Simulation summary

CsUZrTe5 in Pmma / PBEsol+D3(BJ)-ATM (remark: doubtful) / net spin moment 0.2 μB per atom
C<sub>10</sub>H<sub>10</sub>Br<sub>6</sub>IN<sub>2</sub>P in C2/m, at p = 2 GPa / r2SCAN+D4 / atomic volume 14 Å³ per atom
Ga<sub>5</sub>CoU in P4/mmm, under biaxial strain of +1.5% in the (001) plane / r2SCAN / a-axis lattice constant 4.265 Å / unit-cell edge length c 6.561 Å / ρ<sub>calc</sub> 8.982 g/cm3 / mean NN distance 2.610 Å / shortest bond length from Co to its first coordination sphere 2.481 Å / longest Co bond length in the first coordination shell 2.481 Å; vs experiment: unstrained Ga5CoU (HoCoGa5 type, P4/mmm): a = 4.236, c = 6.728 Å (diffraction); unstrained Ga5CoU (HoGa5Co type, P4/mmm): density = 8.88 g/cm³ (single crystal, X-ray density, X-ray diffraction)
In<sub>4</sub>Te<sub>2</sub>SeS in R3m, under biaxial strain of +2.25% in the (0001) plane / r2SCAN+D4 / atomic volume 33 Å³ per atom
ZnSrOTe in P6<sub>3</sub>mc / r2SCAN / electron effective mass 0.22 mₑ
Pb2HfS4 in Pbam / r2SCAN (remark: doubtful) / directional harmonic mean hole mass ⟨1/m<sub>h</sub>*⟩⁻¹ 0.533 mₑ
C<sub>6</sub>H<sub>17</sub>AsN<sub>2</sub>O<sub>5</sub> in P-1 / r2SCAN+D3(BJ) (remark: doubtful: the cell isn't fully relaxed) / atomic volume 8 Å³ per atom; vs experiment: volume = 8.40 Å³/atom (120 K, diffraction)
Li2HfBr6 in P-31m / MACE-MPA-0+D3(BJ) (machine-learned potential) / wavenumber of the lowest-lying optical phonon at the Brillouin zone centre (negative if imaginary) 69.38 cm^-1
Ge<sub>2</sub>H<sub>4</sub>O<sub>2</sub>SSe in Pc / r2SCAN+D3(BJ) / directional harmonic mean hole mass ⟨1/m<sub>h</sub>*⟩⁻¹ 1.034 mₑ
InPd in Pm-3m / SCAN / atomic volume 17 Å³ per atom
La2Pd2Ag in Cmmm, -1% biaxial strain in the (001) plane / vdW-DF-cx / electronic DOS in a window of about ±0.2 eV centered on the Fermi energy 0.699 states/eV per atom
CdCu<sub>2</sub>SiSSe<sub>3</sub> in Cm / r2SCAN / bulk modulus B<sub>0</sub> 70 GPa
rhombohedral molybdenum disulfide, under +1.5% shear between [1-100] and [0001] / PET-OMAD-S+D3(BJ) (machine-learned potential) / strain-induced change in total energy 0.336 meV per atom / stress in shear 0.469 GPa
Ga<sub>6</sub>NiLi in P4/mmm / HSE06 / wavenumber of the lowest-lying optical phonon at the Brillouin zone centre (negative if imaginary) 66.22 cm^-1
sulfur (S) in Pm-3m / vdW-DF3-opt1 / atomic volume 17 Å³ per atom; vs experiment: S (Fddd): volume = 25.76 Å³/atom (298 K, diffraction)
Sr2Au2Bi in Immm / MACE-MPA-0 (machine-learned potential) (remark: doubtful: it relaxed to a cell whose proportions differ from the given one's by over 8%; without LO-TO splitting) / highest Γ-point phonon frequency 117 cm^-1